Computed values

GGA-PBEsol predicts that the (11-20) facet of trigonal InGaAlP3 in No. 156 (4.0 Å thick layer) has an EA of 3.77 eV.
DFT-LDA predicts that an atomically thin sheet of hexagonal tungsten(IV) sulfide in No. 194 (number of layers: 2) has an EA of 4.16 eV. Experimentally, WS2 (R3m) has an electron affinity of 3.62 eV (film, 1 layer, inverse photoemission with UPS).